- γ-Si3N4 in Fd-3m: PBE+D3(BJ) computed lowest direct bandgap 3.444 eV; vs experiment: band gap 4.8 eV (cubic spinel, powder, soft X-ray absorption and emission spectroscopy)
- BaNiF4 in Cmc21: GGA-PBE V/N 15.2 Å3/atom; vs experiment: volume 14.59 Å³/atom (296 K, diffraction)
- ZrN in P63/mmc, #194: GGA-PBE elastic constant C44 113.0 GPa
- TaGaSr2N4 in P4mm, #99: HSE06@PBE computed lowest direct bandgap 2.501 eV
- Hf3CN2 in Cmcm: GGA-PBE density of states within about 0.4 eV of the Fermi energy 0.242 states/eV per atom, ΔE relative to the I4/mmm configuration -5.037 meV atom⁻¹
- HfSnPb2O6 in P4mm, #99: PBE0@PBE computed band-gap energy 4.25 eV
- MnCdS2 in Cm, #8, keeping the CdZnS2 lattice: GGA-PBEsol average nearest-neighbour interatomic distance 2.380 angstrom, ⟨d⟩ from the Mn site to its 4 NNs 2.354 angstrom
- W3GeO8 in Pmmm: PET-MAD-S 1.6 (machine-learned potential) (remark: without LO-TO splitting) highest-frequency Γ mode without LO–TO splitting 817 1/cm
- Nb3Al4C6 in R-3m, #166: LDA density of states within about 0.4 eV of the Fermi energy 0.262 states/eV per atom
- GaIn2AsSb2 in P3m1, #156: r2SCAN+D4 bulk modulus 52 GPa
- ordered Hg0.125Zn0.875Se0.5S0.5 in Pm, #6, biaxial ε_∥ = -1%, (001) plane: GGA-PBEsol m_e* 0.11 m₀
- MoNb in Cmmm, #65: PET-OMat-S (machine-learned potential) energy relative to the Cmm2 phase -9.62 meV atom⁻¹